Calculated properties

Experimentally, SiO2 (amorphous) has an ionisation energy of 9.4 eV. We ran DFT (PBEsol) on the (0001) α-quartz SiO2 surface (P3221) (thickness t = 7.4 Å) and found that its ionisation energy is 8.45 eV.

When GaP (P63mc) is measured, the band gap is 2.19 eV (nanostructure, film, 10 K, photoluminescence excitation). We ran HSE06@PBE on wurtzite GaP (P63mc) and found that its calculated energy gap is 2.03 eV.

When BaSrTi2O6 (P4mm) is calculated with DFT (PBE), the lattice parameter a is 3.968 Å and the unit-cell edge length c is 8.166 Å.

We ran DFT (PBEsol) on the (10-10) TaNbC2 surface (P-3m1) (thickness t = 10.8 Å) and found that its average DOS within approximately ±0.2 eV of the Fermi level is 0.449 states/eV per atom.

When a neutral Ga-on-Sb antisite (next to 2 Ga and 2 In) in InGa2Sb3 (Cm) (30-atom cell) is calculated with SCAN (remark: doubtful), the M_tot per cell is 0.250 μB and the maximum atom-resolved spin moment is 0.027 μB.

We ran DFT (PBE) on hafnium-site tin in HfTi2N3 (P-3m1) (substituted fraction x = 1/4) and found that its average DOS within approximately ±0.4 eV of the Fermi level is 0.384 states/eV per atom.

When antimony-site tin in Ga2AlAs2Sb (Pmn21) (substituted fraction x = 1/4) is calculated with DFT (PBEsol), the lattice parameter a is 4.038 Å, the cell length b is 12.39 Å, the unit-cell edge length c is 5.908 Å, the ⟨dNN⟩ (dopant site, 4-fold coordination) is 2.617 Å and the per-atom volume change ΔV/V0 is -0.059 %.

We ran DFT (PBE) on the (10-10) ZrN surface (P63/mmc) (thickness t = 11.0 Å) and found that its average DOS within approximately ±0.2 eV of the Fermi level is 0.370 states/eV per atom.

We ran RPBE on titanium-site tantalum in TiSi2O6 (C222) (substituted fraction x = 1/4) and found that its M_tot per cell is 1 μB and its maximum atom-resolved spin moment is 0.822 μB.

We ran SCAN on the (100) polar orthorhombic HfO2 surface (Pca21) (thickness t = 10.4 Å) and found that its ionisation energy is 7.45 eV.

When a two-dimensional structure of SnGeBi4Te8 (Cm) (1 monolayer) is calculated with PBE+D3(BJ), the average distance from each atom to its closest neighbor is 3.017 Å, the thickness excluding van der Waals radii is 11.39 Å, the lattice parameter a is 4.313 Å and the cell length b is 7.474 Å.

We ran DFT (PBEsol) on CoNi3Si4 (Pm) (at a (100) biaxial strain of +2%, indices referred to the ordered structure's axes) and found that its average DOS within approximately ±0.4 eV of the Fermi level is 0.305 states/eV per atom.

When bulk PtCu3 (ordered L1_2, Pm-3m) is measured, the band gap is 0 eV (metallic, no gap). When the (111) L12 PtCu3 surface (thickness t = 4.3 Å) is calculated with WC, the calculated energy gap is 0.00 eV.

We ran DFT (PBE) on the (110) SiGeO4 surface (C2221) (thickness t = 10.0 Å) (remark: doubtful: the cells may differ in a second way, such as a distortion that only some of them made, so their differences needn't come from the stated change) and found that its ionisation energy is 8.05 eV.

When rutile VO2 (P42/mnm) is calculated with DFT (PBE), the average DOS within approximately ±0.2 eV of the Fermi level is 0.790 states/eV per atom.

When the (11-20) Zn2SSe surface (R3m) (thickness t = 3.9 Å) is calculated with HSE06@PBE, the calculated energy gap is 3.70 eV.

When η-Zr4Ru2N is calculated with PW91, the calculated ε(lowest unoccupied) − ε(highest occupied) is 0.000 eV.

Measurements on RuO2 (P42/mnm) find a formation enthalpy of -305 kJ/mol. When RuO2 (I41/amd) is calculated with PW91 (remark: doubtful: it includes the strain energy of another functional's geometry), the heat of formation is -0.94 eV/atom.

We ran DFT (r2SCAN) on K2MoO4 (P-1) and found that its lattice parameter a is 6.051 Å, its cell length b is 6.878 Å and its unit-cell edge length c is 7.516 Å.

When a two-dimensional structure of WMo2S6 (Cm) (1 monolayer) is calculated with DFT (PBE), the calculated energy gap is 1.73 eV.

When Mg3ZnO4 (Pm-3m) is calculated with DFT (r2SCAN), the Debye temperature from elastic wave velocities is 804.2 K.

We ran DFT (PBE) on the (100) CrFe4 surface (C2/m) (thickness t = 11.4 Å) (remark: doubtful: it includes the strain energy of another functional's geometry) and found that its surface formation energy is 2.81 J m-2.

When Zr8SiCN6 (C2/m) is calculated with PET-MAD-S 1.6 (machine-learned potential), the Debye temperature from elastic wave velocities is 594.6 K.

When the (11-20) CuPt-ordered In2AsSb surface (R3m) (thickness t = 8.9 Å) is calculated with DFT (r2SCAN), the average distance from each atom to its closest neighbor is 2.681 Å, the separation of the film's two opposite outermost atomic planes is 7.671 Å and the separation of the closest pair of atoms is 2.624 Å.

When a two-dimensional structure of ZrTe2 (P-3m1) (2 layers thick) is calculated with PBE+D3(BJ), the cleaving energy is 0.60 J m-2.

We ran revPBE on a neutral Cd vacancy (next to 1 Ag, 1 Au and 6 Li) in Li2AuAgCd4 (R3m) (32-atom cell) and found that its average DOS within approximately ±0.4 eV of the Fermi level is 0.303 states/eV per atom.

When nitrogen-site carbon (next to 1 Ge and 3 Zn) in ZnGeN2 (R3m) (ε_biaxial = -0.8%, strain plane (0001) in the ordered-cell basis, doping level 1/14) is calculated with DFT (PBEsol), the substitutional energy is 3.00 eV.

When a two-dimensional structure of CoPAs2Cl2 (C2) (1 monolayer) is calculated with DFT-LDA, the net magnetic moment μ is 0.17 μB/atom.

We ran optB88-vdW on Sc4Zr3O12 (R-3) and found that its calculated energy gap is 3.89 eV.

When hafnium-site zirconium in rock-salt HfC (Fm-3m) (substituted fraction x = 1/16) is calculated with DFT-LDA, the substitutional energy is 0.24 eV.

When the (11-20) rhombohedral LaGaO3 surface (thickness t = 8.4 Å) is calculated with DFT (PBE), the ionisation energy is 6.07 eV.

Measurements on bulk Bi2Te3 (R-3m) find a smallest direct gap of 0.18 eV. When a two-dimensional structure of Bi2Te3 (R-3m) (3 layers thick) is calculated with DFT (r2SCAN), the calculated lowest direct bandgap is 0.653 eV.